formula & space group & system & functional & remark & result & measured \\
\hline
NbReS$_{4}$ (niobium rhenium sulfide) & - & 2D form, biaxially strained in plane by +0.8% & r²SCAN & - & harmonic mean of the directional hole effective masses 1.755 m₀ & - \\
2H-aluminum nitride & - & biaxially strained by -0.8% in the (10$\bar{1}$0) plane & PBE+D3(BJ) & - & ε(0) 8.4 & unstrained AlN (P63mc): static permittivity = 8.9 (at 1 GHz) \\
WTeO$_{6}$ & No. 123 & - & r²SCAN & - & atomic volume 13.5 Å^3/atom & - \\
AuLi$_{2}$Cl$_{3}$ (gold lithium chloride) & No. 63 & - & SevenNet-0 (machine-learned potential) & - & lowest optical phonon frequency at Γ (imaginary shown as negative) -97.05 cm-1 & - \\
TiV$_{3}$O$_{8}$ (titanium vanadium oxide) & No. 10 & biaxially strained by +1% in the (001) plane & r²SCAN & - & calculated VBM–CBM gap 0.00 eV & - \\
rutile germanium dioxide & No. 136 & under 5 GPa pressure & GGA-PBEsol & - & atomic volume 9.2 Å^3/atom & GeO2 (P42/mnm) at ambient pressure: volume = 9.20 Å³/atom (diffraction) \\
lanthanum cobalt manganite & No. 225 & - & PET-OMat-S (machine-learned potential) & without LO-TO splitting & top zone-centre optical mode 595 cm-1 & La2CoMnO6 (P21/c): highest zone-centre phonon = 642 cm⁻¹ (polycrystal, 295 K, Raman) \\
Si2GeSn & P-4m2 & - & PET-MAD-S 1.6 (machine-learned potential) & - & lowest optical phonon frequency at Γ (imaginary shown as negative) 87.23 cm-1 & - \\